First-principles data

- InSiAsO<sub>6</sub> (No. 149): DFT-r2SCAN volume 10.0 Å³/atom
- Rb<sub>2</sub>GdScO<sub>4</sub> (No. 13), U: 5, valence: 3: r²SCAN+U, with Gd³⁺ and U = 5 eV position of the highest filled 4f level by r2SCAN+U -4.6 eV, position of the lowest empty 4f level by r2SCAN+U 7.2 eV
- CsAlTiO<sub>4</sub> (No. 33), H<sub>i</sub> center: r²SCAN, against HSE06's band edges defect's donor level, below the conduction-band bottom 1.84 eV, defect's acceptor level, above the valence-band top 4.38 eV, defect's deepest level, from the nearer band edge 1.84 eV, formation energy of interstitial H⁺ at the valence-band top, from H2 gas -2.30 eV
- scheelite-type CaMoO<sub>4</sub>: DFT-r2SCAN density 4.27 g/cm³, energy above competing phases -186 meV/atom, cohesive energy 5.93 eV/atom; vs observed: density = 4.35 g/cm³
- BeZnGe2As4 (I-4), put: acceptor, on: cation, density: saturated, kelvin: 300, level: hse06-edges: py-sc-fermi, on r²SCAN's energies with HSE06's band edges (remark: or more) log10 of the dissolved acceptor atoms per cm³ 20.8
- ErAuSn (No. 186): DFT-r2SCAN volume 23.0 Å³/atom; vs observed: ErAuSn (F-43m): volume = 24.02 Å³/atom (diffraction)
- Cu2Ga2Te3S (C2): DFT-HSE06 calculated least direct gap 1.48 eV
- Ba<sub>31</sub>CaTi<sub>7</sub>SiN<sub>32</sub> (No. 1): r²SCANh volume 20.8 Å³/atom
- PbZnO2 (P-3m1): DFT-r2SCAN net moment 0.00 μB/atom
- Tl<sub>4</sub>PbU<sub>3</sub>O<sub>12</sub> (No. 229): DFT-r2SCAN bulk modulus 106 GPa
- NdCoOsSi<sub>2</sub> (No. 119): DFT-r2SCAN bulk modulus 150 GPa
- double perovskite Ba<sub>2</sub>InNbO<sub>6</sub>: DFT-r2SCAN density 6.70 g/cm³, energy above competing phases -61 meV/atom, cohesive energy 5.90 eV/atom
- MgPH (No. 5), carriers: holes: HSE06 with spin-orbit coupling where it matters, averaged at 300 K, over all directions mean hole mass in HSE06 1.01 mₑ
- ThCd<sub>3</sub>P<sub>2</sub>Se<sub>2</sub> (No. 160): r²SCAN+rVV10 net moment 0.00 μB/atom
- BaMg<sub>15</sub>Zn<sub>16</sub>Te<sub>32</sub> (No. 22): HSEsol density 4.72 g/cm³
- Zr2IrAu3 (Amm2): DFT-r2SCAN density 14.64 g/cm³, cohesive energy 5.50 eV/atom, states at Fermi level 0.315 per eV per atom
- YCo3Ni2 (P6/mmm): DFT-r2SCAN largest atomic moment 1.87 μB, magnetisation 0.82 T, size of the spin polarisation at Fermi level 68 %, lead of parallel spins over the best other order 26 meV per magnetic atom
- Ca<sub>2</sub>AuC<sub>8</sub> (No. 12): DFT-r2SCAN energy of formation -0.16 eV/atom
- AlTaO<sub>4</sub> (No. 12), (001) surface plane: r²SCAN+rVV10 ionization energy 7.18 eV
- La<sub>3</sub>As<sub>5</sub>O<sub>12</sub> (No. 146), (10-11) surface plane: DFT-r2SCAN surface energy 0.58 J/m2
- Ta4SbSe (P4mm): DFT-r2SCAN density 12.79 g/cm³, cohesive energy 6.47 eV/atom, states at Fermi level 0.429 per eV per atom
- ReSeS (No. 216), (100) surface plane: r²SCAN+rVV10 work function 5.00 eV
- CoAsO<sub>4</sub> (No. 152): r²SCAN+U energy of formation -1.23 eV/atom
- S2O5 (P1): HSEsol volume 16.0 Å³/atom
- LiReO<sub>4</sub> (No. 2): DFT-HSE06 calculated least direct gap 5.47 eV
- PbHf<sub>2</sub>SnSe<sub>2</sub>S<sub>4</sub> (No. 14): DFT-HSE06 calculated band gap 1.51 eV
- MgZnSn<sub>2</sub>As<sub>4</sub> (No. 82), (116) surface plane: r²SCAN+rVV10 surface energy 0.85 J/m2
- Sr2Sc7Hf2In3C3O2 (Pmm2): DFT-r2SCAN density 5.68 g/cm³, energy above competing phases 101 meV/atom, cohesive energy 5.42 eV/atom, states at Fermi level 0.37 per eV per atom
- Mn<sub>4</sub>Rh<sub>6</sub>CuAuIn<sub>4</sub> (No. 4), (001) surface plane: DFT-r2SCAN surface energy 0.96 J/m2
- Ca<sub>2</sub>Y<sub>2</sub>Hf<sub>4</sub>N<sub>7</sub> (No. 156): DFT-r2SCAN energy of formation -1.73 eV/atom
- Al<sub>2</sub>GeO<sub>5</sub> (No. 58): DFT-HSE06 calculated least direct gap 5.70 eV
- SrLa<sub>8</sub>Zr<sub>7</sub>N<sub>16</sub> (No. 2), (03-1) surface plane: DFT-r2SCAN work function 1.57 eV